First-principles data

PBEsol+DMFT predicts that C15 NbCr2 [No. 227] has a largest local d moment surviving at long times in the paramagnet of 0.240 Bohr magnetons and a max. d-shell μ_inst of 2.006 Bohr magnetons. r²SCAN predicts that a neutral Mn-site vacancy (next to 4 Al, 4 Ga and 4 Mn) in Mn3Ga2Al [No. 65] (36-atom cell) has a near-Fermi-level density of states (DOS, window half-width ≈ 0.4 eV) of 0.475 states/eV per atom, a spin polarization near EF of -24.02 %, a total magnetization of the cell of 48.64 Bohr magnetons and a highest spin moment of any atom of 3.437 Bohr magnetons. optB86b-vdW gives Pb3SSe2 (11-20) [No. 164] (8.5 Å film) (remark: doubtful: it includes the strain energy of another functional's geometry) a surface energy σ of 0.50 J/m2. LDA+U gives LiMnF4 (0 1 0) [No. 14] (4.6 Å film) a calculated E_gap of 2.92 eV. GGA-PBEsol predicts that a Hg substitutional on Al (4-fold site) in Ba4CaInAl5 [No. 187] (1 in 20) has a near-Fermi-level density of states (DOS, window half-width ≈ 0.4 eV) of 0.645 states/eV per atom. r²SCAN gives a neutral Mg-site vacancy (site 6 of 7) in Mg14GaSn [No. 38] (32-atom cell) a near-Fermi-level density of states (DOS, window half-width ≈ 0.4 eV) of 0.360 states/eV per atom. GGA-PBEsol gives Ca2Pt4ZnSn3 [No. 115] a near-Fermi-level density of states (DOS, window half-width ≈ 0.4 eV) of 0.512 states/eV per atom. HSE predicts that ordered Sc0.75In0.25N [No. 139] has a calculated E_gap of 1.62 eV. OFR2 gives a Li substitutional on Pd in Pd2B [No. 58] (1 in 16) a near-Fermi-level density of states (DOS, window half-width ≈ 0.4 eV) of 0.265 states/eV per atom. r2SCAN+D3(BJ) gives Rb2MgClBr3 (1 0 0) [No. 71] (5.0 Å film) an electron affinity (EA) of 1.51 eV. MACE-MPA-0 (machine-learned potential) gives Zr3Fe2Au (1 0 1) [No. 123] (11.8 Å film) a surface energy σ of 1.83 J/m2. AM05 predicts that a neutral Ba-site vacancy (11-fold site) in barium thiosilicate [No. 11] (28-atom cell, from the pure elements) (remark: doubtful: it includes the strain energy of another functional's geometry) has an E_f of 7.35 eV. LDA+U gives TmCo2Ge2 (1 0 0) [No. 139] (3.9 Å film) (remark: doubtful: it includes the strain energy of another functional's geometry) a surface energy σ of 1.74 J/m2. PBE0-1/3 predicts that Mg2Cd4S4TeSe [No. 8] has a mixing enthalpy with respect to Imm2 MgCd2S2Te and Imm2 MgCd2S2Se of 2.815 meV/atom. r²SCAN predicts that ordered In0.125Ga0.875As [No. 6] has a lattice parameter a of 7.010 Å, a cell length b of 4.047 Å and a cell parameter along the c axis of 13.42 Å. r²SCAN gives CaYRh4Sn2 [No. 187] a formation enthalpy of -0.66 eV per atom. r²SCAN gives a neutral Sr-site vacancy (5-fold site) in Sr5Sn3 [No. 69] (32-atom cell) (remark: doubtful: the moment doesn't fit the electron count, so bands are partly filled on this k-mesh) a total magnetization of the cell of 2.245 Bohr magnetons and a highest spin moment of any atom of 0.165 Bohr magnetons. PET-OMat-S (machine-learned potential) gives NbFeNiGa [No. 119] (remark: without LO-TO splitting) a highest phonon wavenumber at q = 0 (without LO–TO splitting) of 254 1/cm. r2SCAN+D4 gives a neutral Hg-site vacancy in CsRbHgTe [No. 216] (32-atom cell) a calculated max. energy gap near EF of 2.230 eV and a calculated occupied-unoccupied gap of 2.230 eV. When KPb2C2O6F (P63/mmc) is measured, the volume is 14.12 Å³/atom (296 K, diffraction). LDA predicts that KPb2C2O6F [No. 194] has a volume per atom of 13.2 Å^3/atom. HSE predicts that ScMnRuSi2 [No. 119] has a calculated E_gap of 0.00 eV. GGA-PBEsol predicts that AuAsTe (0 0 1) [No. 12] (11.8 Å film) (remark: doubtful) has a near-Fermi-level density of states (DOS, window half-width ≈ 0.2 eV) of 0.358 states/eV per atom. rVV10 predicts that a Bi substitutional on Te (site 1 of 5) in ordered Hf0.75Zr0.25Se0.75Te1.25 [No. 156] (1 in 20) has an energy of substitution of 1.46 eV. mBEEF gives a Pb substitutional on Al (site 1 of 3) in Ag4Al3 [No. 107] (1 in 15) (remark: doubtful: it includes the strain energy of another functional's geometry) an energy of substitution of 0.87 eV. HSE predicts that neutral antisite Ca on the Pt sublattice (next to 2 Ca and 5 La) in CaLa3Pt2 [No. 26] (24-atom cell, from the pure elements) (remark: doubtful: it includes the strain energy of another functional's geometry) has an E_f of 4.75 eV. HISS predicts that Y2FeAl4Ge2 [No. 139] has a near-Fermi-level density of states (DOS, window half-width ≈ 0.4 eV) of 0.274 states/eV per atom. SOGGA gives Sc4Ga2O [I4/mmm] a calculated E_gap of 0.00 eV. HSEsol gives a neutral Ag-site vacancy (next to 10 Ag and 2 Cr) in CrAg7 [No. 225] (32-atom cell) a near-Fermi-level density of states (DOS, window half-width ≈ 0.4 eV) of 0.251 states/eV per atom, a spin polarization near EF of -6.66 %, a total magnetization of the cell of 18.89 Bohr magnetons and a highest spin moment of any atom of 4.296 Bohr magnetons. r²SCAN gives a Sb substitutional on Te (site 3 of 4) in TiMo3Te8 [No. 25] (1 in 16) (remark: doubtful: it includes the strain energy of another functional's geometry) an energy of substitution of 1.28 eV. GGA-PBEsol gives the (11-20) surface of BaZnAl2 [R-3m] (6.5 Å film) a surface energy σ of 0.71 J/m2. GGA-PBEsol predicts that Sb substituting for Si (site 3 of 9) in SnSi3 [P3m1] (1 in 27) has an energy of substitution of 0.59 eV. GGA-PBEsol gives InSnBi [No. 156] (remark: without LO-TO splitting) a highest phonon wavenumber at q = 0 (without LO–TO splitting) of 99 1/cm.